AuCu₂Li (I4̄m2, No. 119) by r2SCAN => volume per atom 13.1 Å^3/atom
Ca2SnGeO6 (I4/m), on the lattice of Ca2TiGeO6 by r2SCAN => threshold energy for strong absorption (10 per micrometer) 5.052 eV, R(589 nm) 10.57 %, RI at 589 nm 1.964, extinction coefficient k at 589 nm 0.000, RI at 193 nm 2.282, extinction coefficient k at 193 nm 0.252
WTe₃ (Cmcm, No. 63), +3.6% shear strain between [001] and [100] by r2SCAN => average DOS within approximately ±0.2 eV of the Fermi level 0.367 states/eV per atom
Zr3O (R-3c), +2.25% uniaxial strain along [11-20] by PBEsol => volume per atom 17.6 Å^3/atom; vs expt.: unstrained Zr3O (R-3c): volume = 17.83 Å³/atom (diffraction)
Pb₂GeS₃ (Amm2, No. 38), on the lattice of Pb2SnS3 by r2SCAN => mean nearest-neighbor separation 2.569 Å, average distance from the Ge site to its first coordination shell 2.318 Å
Tl₃WO₃F₃ (R3, No. 146), at 8 GPa by HSE06 => calculated E_g 3.53 eV
Sr2FeIr4Ge3 (P-4m2), +1.5% uniaxial strain along [110] by PET-OMat-S (machine-learned potential) => volume per atom 19.0 Å^3/atom
Cu₅In₂ (Cccm, No. 66) by r2SCAN-L (remark: doubtful: it includes the strain energy of another functional's geometry) => E_form 0.00 eV/atom
Co2PtSnGe (Amm2), at 6 GPa by MS-PBEl => calculated E_g 0.00 eV
TiSn₂Pt₂Te₁₀ (P3m1, No. 156) by r2SCAN+rVV10 => E_form -0.39 eV/atom
Fe₄PtPd₂Ni₃ (P4mm, No. 99) by PBEsol => volume per atom 12.2 Å^3/atom
Pb3ZrTi2O9 (P4/mmm), at 1.5 GPa by HSE06 => calculated E_g 2.75 eV
LiTaO₂ (P6₃/mmc, No. 194) by r2SCAN0 => calculated E_g 3.57 eV
LiSbF6 (Fm-3m) by r2SCAN => E_form -2.76 eV/atom
L12 NbRu₃ (Pm3̄m, No. 221), -1.2% uniaxial strain along [110] by WC => average DOS within approximately ±0.2 eV of the Fermi level 1.135 states/eV per atom, average Fermi velocity 4.708 10⁵ m/s
RaAgSF (P4/nmm, No. 129), +1.5% uniaxial strain along [001] by HSEsol => calculated E_g 2.12 eV
h-zirconium ruthenium phosphide, -1% biaxial strain in the (11-20) plane by LDA (remark: doubtful: the average over energy may be far from the value at the Fermi level itself, and can even change the other way) => average DOS within approximately ±0.2 eV of the Fermi level 0.634 states/eV per atom
Pb6Se5Te (P-3m1) by PET-OMAD-S (machine-learned potential) => volume per atom 29.2 Å^3/atom
ScTi₂VO₆ (R3, No. 146), R3 order with 100% unlike pairs by HSE06 (remark: doubtful: the run may have ended in a false, metastable or unconverged electronic or spin state) => net magnetization 0.20 Bohr magnetons per atom
Cd₃Hg₂SSe₄ (R3m, No. 160), +2% uniaxial strain along [0001] by HSE06 => calculated E_g 0.54 eV
Ba₃NiO₄ (R3̄c, No. 167) by r2SCAN => volume per atom 18.4 Å^3/atom
Kr (P63/mmc), +2% uniaxial strain along [1-100], other dimensions held by LDA (remark: without LO-TO splitting) => maximum zone-center phonon frequency (no LO-TO splitting) 62 cm^-1
Fe₇Ga₃ (C2/m, No. 12) by MACE-MPA-0 (machine-learned potential) (remark: without LO-TO splitting) => maximum zone-center phonon frequency (no LO-TO splitting) 233 cm^-1
FeRuCo₁₆ (C2/m, No. 12) by PBEsol => volume per atom 10.7 Å^3/atom
YMnFeSi₂ (F222, No. 22) by SOGGA => average DOS within approximately ±0.4 eV of the Fermi level 0.744 states/eV per atom, spin polarization near E_F -36.08 %, largest local magnetic moment (spin contribution) 1.944 μB
GaInPAs (Pmm2, No. 25) by evGW0@r2SCAN => calculated E_g 1.24 eV
MgZnSSe (P2/m, No. 10) by HSE06 (remark: doubtful: it includes the strain energy of another functional's geometry) => E_form -1.03 eV/atom
Co3B2 (Imma), on the lattice of Ir3B2 by PBEsol => mean nearest-neighbor separation 2.032 Å, average distance from the Co site to its first coordination shell 2.094 Å
Y4Co2InGa3 (Cm), +3% uniaxial strain along [010] by r2SCAN => mass per unit volume 6.289 g/cm^3, mean nearest-neighbor separation 2.665 Å
Ti₇Ni (Im3̄m, No. 229) by PET-OMat-S (machine-learned potential) => lowest zone-centre optic mode frequency (negative when imaginary) -144.8 cm^-1
Y₄LaSb₅ (I4/m, No. 87) by PBEsol => E_form -1.20 eV/atom
InAl₃P₃Sb (Pmm2, No. 25), +1% uniaxial strain along [001] by r2SCAN => electron effective mass m* 0.30 m_0